DFT results

With r2SCAN, we obtain for AuCdZr in P6$_{3}$/mmc a B$_{0}$ of 126 GPa.
With a hydrogen-like model (on r2SCAN's band mass), we obtain for interstitial Zn in BaSr3Ti4O12 in I4mm (remark: a hydrogen-like estimate) a donor ionization energy of 0.00 eV and a deepest defect level measured from the nearest band edge of 0.00 eV.
Calculations on HfRb$_{4}$Se$_{4}$ in P4$_{2}$/nmc with G0W0@r2SCAN (with r2SCAN's spin-orbit coupling added) yield a minimum vertical band gap from one-shot GW with spin-orbit coupling of 4.46 eV and a lowest direct bandgap relative to the fundamental bandgap (one-shot GW with spin-orbit interaction) of 0.00 eV.
Calculations on O$_{2}$SnSr(001) surface in P2$_{1}$/m with HSE06, as a correction to r2SCAN+rVV10 yield an ionization energy of the lowest-energy surface (HSE06) of 5.72 eV and an EA (HSE06) of 3.12 eV.
Calculations on MgO$_{3}$Zn$_{2}$ in Cmc2$_{1}$ with r2SCAN+rVV10 yield a shear modulus of 43 GPa and a tensile modulus of 118 GPa.
With r2SCAN, we obtain for LiO$_{8}$Sb$_{3}$ in C2/c a cell volume per atom of 11.2 Å^3/atom. Experimentally, LiO8Sb3 (P21/c) has a volume of 11.20 Å³/atom (diffraction).
Calculations on H$_{4}$Na$_{2}$Ni in I4/mmm with r2SCAN yield a shear modulus of 35 GPa and a tensile modulus of 82 GPa.
With HSE06 with spin-orbit coupling where it matters, over all directions, we obtain for Bi$_{6}$O$_{12}$Te in R$\bar{3}$ a m$_{e}$* of 1.03 m₀.
With r2SCAN, against HSE06's band edges, we obtain for Sb incorporated on the Ta sublattice in BaK$_{4}$O$_{26}$Si$_{4}$Ta$_{6}$ in Amm2 a donor ionization energy of 3.58 eV, an acceptor energy level E$_{A}$ measured from the top of the valence band of 4.20 eV and a deepest defect level measured from the nearest band edge of 0.95 eV.
With the study of adsorption in HSE06 (starting from r2SCAN's structures), we obtain for La$_{3}$N$_{6}$Nb$_{2}$(103) surface in I4/mmm a hybrid-DFT (HSE06) adsorption energy for *H of -1.07 eV, a hybrid-DFT (HSE06) adsorption energy for *Cl of -3.44 eV and an E$_{ads}$(H) − E$_{ads}$(Cl) (HSE06) of 2.38 eV.
With r2SCAN, we obtain for SrZn$_{11}$ in I4$_{1}$/amd a ΔH$_{f}$ of -0.21 eV/atom.
With r2SCAN, we obtain for Hf$_{4}$N$_{6}$Sr(130) surface in Cmcm a surface energy per unit area of 1.40 J/m².
Calculations on Hf$_{2}$InPd$_{2}$ in P4/mbm with r2SCAN yield a theoretical bandgap of 0.00 eV.
With r2SCAN, we obtain for Cu$_{3}$F$_{2}$O$_{2}$ in P2$_{1}$/c a D$_{calc}$ of 5.43 g cm⁻³, a signed distance to the hull of all other phases (positive above) of 44 meV per atom and a cohesive energy of the solid of 3.92 eV/atom.
With r2SCAN, we obtain for a neutral Cu vacancy in BaYCuS3 in Cmcm a net magnetic moment of the vacancy supercell relative to the pristine supercell of 0.00 Bohr magnetons.
Calculations on bismuth magnesium titanate in Pc with r2SCAN+rVV10 yield a D$_{calc}$ of 7.95 g cm⁻³, a signed distance to the hull of all other phases (positive above) of 13 meV per atom and a cohesive energy of the solid of 5.20 eV/atom.